formula  space group  case  expt.  method  remark  result
MgSnN$_2$  I4$_1$/amd  -  -  DFT-r2SCAN  -  ρ 6.365 g cm⁻³; mean nearest-neighbour distance 2.176 Å; cell length a 4.459 Å; lattice constant c 8.975 Å; mean Sn-site bond distance (CN = 6) 2.207 Å
L12 FePd$_3$  -  -  -  rev-vdW-DF2  -  average volume per atom 14.3 A^3/atom
CuAu-ordered CuInS$_2$  P$\bar{4}$m2  +2% (100) biaxial strain  unstrained CuInS2 (I-42d): volume = 21.20 Å³/atom (diffraction)  BEEF-vdW  -  average volume per atom 22.9 A^3/atom
c-Zr3N4  I-43d  +1% biaxial strain in the (001) plane  unstrained Zr3N4 (I-43d): volume = 10.94 Å³/atom (diffraction)  Hartree-Fock  -  average volume per atom 11.9 A^3/atom
Cd$_2$MgSTe$_2$  Imm2  -  -  GW (G₀W₀@HSE06)  -  calculated E$_g$ 2.10 eV
CuHg$_2$AlS$_4$  I$\bar{4}$  -  -  DFT-PBEsol  without LO-TO splitting  highest optical phonon frequency at Γ 427 cm⁻¹
CaLaIr  I4mm  -  -  DFT-PBEsol  -  single-crystal elastic constant C44 13.57 GPa; polarization-averaged intraband plasma energy 2.833 eV; in-plane Drude plasma frequency 3.259 eV; c-axis Drude plasma frequency 1.684 eV; ρ × λ (directional average) 26.49 10⁻¹⁶ Ω m²; in-plane ρλ product 20.53 10⁻¹⁶ Ω m²
TiTa5  C2/m  -  -  DFT-r2SCAN  -  lowest zone-center optical phonon frequency (negative if imaginary) 76.14 cm⁻¹